Calculated properties

When a V_{Ge}^0 center (site 7 of 11) in Ge11Si4C (Pm) (pure-element reservoirs, 32-atom supercell) is calculated with DFT-PBEsol (remark: doubtful: it includes the strain energy of another functional's geometry), the defect formation energy is 2.28 eV. Experiment gives FeSb2 (Pnnm) a = 5.828, b = 6.533, c = 3.196 Å (300 K, synchrotron powder diffraction, on the paper's own axes). We ran DFT-PBEsol on iron antimonide (FeSb2) (Pnnm) and found that its lattice constant a is 5.774 Å, its lattice constant b is 6.429 Å and its lattice constant c is 3.119 Å. When intermetallic NiCuAl2(110) surface (P4/mmm) (6.2 Å thin film) is calculated with DFT-PBE (remark: doubtful), the density of states within about 0.2 eV of the Fermi level is 0.408 states/eV per atom. We ran DFT-PBEsol on SnSi4C2Ge3(010) surface (Cm) (7.3 Å thin film) and found that its electron affinity is 4.64 eV. When a N_{S} center (next to 3 Cd and 1 Zn) in cadmium zinc sulfide (CdZnS2) (P3m1) (5.56% N doping) is calculated with DFT-PBE, the lattice constant a is 3.972 Å, the lattice constant c is 6.590 Å, the mean distance from the doped site to its 4 nearest neighbours is 2.136 Å and the change in volume per atom is -2.570 %. When BaSeS(010) surface (Cc) (4.9 Å thin film) is calculated with SevenNet-0+D3(BJ) (machine-learned potential), the surface energy is 0.50 J/m². We ran DFT-PBEsol on a neutral O interstitial in diamond-cubic Ge (Fd-3m) (32-atom cell) and found that its density of states within about 0.4 eV of the Fermi level is 0.031 states/eV per atom. We ran WC on an As_{Te} center in a sheet of HfSeTe (8.33% As doping) and found that its work function is 5.02 eV. We ran PET-OMat-S (machine-learned potential) on a V_{Al}^0 center in D0c Pt3Al (32-site supercell, μ_Pt at the Pt-rich limit) and found that its defect formation energy is 0.69 eV. We ran DFT-PBEsol on a V_{O}^0 center (site 3 of 5) in K2SbNbO6 (Pm) (30-site supercell) and found that its calculated widest gap near the Fermi level is 0.413 eV and its calculated gap between filled and empty levels is 0.000 eV. We ran r²SCAN+rVV10 on Br substituting for I (next to 3 Mn) in PbMnI4 (R-3m) (1 in 16) and found that its net spin moment of the cell is 20 μB and its largest spin moment on one atom is 4.574 μB. We ran PBE+rVV10L on Ga3As2Sb(100) surface (Imm2) (8.3 Å thin film) and found that its electron affinity is 3.99 eV. When scandium indium aluminum nitride (ScInAl2N4) (P2/m) is calculated with HSEsol, the calculated widest gap near the Fermi level is 3.079 eV and the calculated gap between filled and empty levels is 3.079 eV. When a two-dimensional (2D) nanosheet of WMoS2Se2 (Cm) (1-layer) is calculated with PBE+D3(BJ), the cleavage energy is 0.53 J/m². When a Cd_{Al} center in lithium aluminum sulfide (LiAlS2) (P3m1) (1 out of 9) is calculated with SevenNet-l3i5 (machine-learned potential), the substitution energy is 1.17 eV. When a sheet of HfZrTiSe6 (P312) (1 layer) is calculated with vdW-DF-cx, the ionization potential is 5.37 eV.